* CuNa5O2Te (space group #123): MACE-MPA-0 (machine-learned potential) formation energy -1.14 eV/atom
* HgPb4SSe4 (space group R3m): HSE06 hybrid DFT calculated band gap 1.17 eV
* CdMg4O6Zn (space group #5): DFT (PBEsol) volume 10.1 Å³/atom
* AsAuCa (space group #187), uniaxial strain ∥ [1-100]: +2.4%, transverse dimensions constant: MS-PBEl density of states within about 0.2 eV of the Fermi level 0.248 states/eV per atom, mean Fermi velocity 4.387 10⁵ m/s, energy relative to the unstrained cell 5.713 meV/atom, uniaxial stress, positive in tension 3.151 GPa
* L12 Ni3Pt (space group #221), uniaxially strained by +3% along [110]: r2SCAN meta-GGA density of states within about 0.2 eV of the Fermi level 1.177 states/eV per atom, mean Fermi velocity 2.989 10⁵ m/s, spin polarisation near the Fermi level -73.81 %, largest spin moment on one atom 0.860 μB, energy relative to the unstrained cell 6.617 meV/atom, uniaxial stress, positive in tension 6.288 GPa
* BrI6K (space group #12): r2SCAN meta-GGA mean electron effective mass 0.22 m_e
* V2SnPt2Se10 (space group Cm): HSE06+D3(BJ) net magnetic moment 0.16 μB/atom
* CoGdGe3 (space group #31): r2SCAN meta-GGA volume 18.1 Å³/atom
* Al2MgO6Ti (space group #164): HSEsol calculated band gap 1.21 eV
* Au4CuIn (space group #216): DFT (PBEsol) density 14.41 g/cm³, mean distance to the nearest neighbour 2.851 Å, lattice constant a 7.636 Å, mean distance from the Au site to its 6 nearest neighbours 2.700 Å
* Al2C6Cl10N2S4 (space group #2), uniaxially strained by +2% along [001]: r2SCAN+D3(BJ) volume 21.9 Å³/atom; vs observed: unstrained Al2C6Cl10N2S4 (P-1): volume 22.63 Å³/atom (293 K, diffraction)
* AlBrF (space group P-1): DFT-LDA calculated band gap 2.86 eV
* Au4In3Sb (space group Cmmm): SCAN+rVV10 calculated band gap 0.00 eV
* orthorhombic AgCNS: DFT (PBEsol) volume 19.6 Å³/atom; vs observed: volume 20.16 Å³/atom (diffraction)
* MoNi2Ru3 (space group #38), uniaxially strained by -2% along [100]: MACE-MPA-0 (machine-learned potential) energy relative to the unstrained cell 6.433 meV/atom, uniaxial stress, positive in tension -7.741 GPa
* HfSe2Te2Ti (space group #12): rev-vdW-DF2 density of states within about 0.2 eV of the Fermi level 0.306 states/eV per atom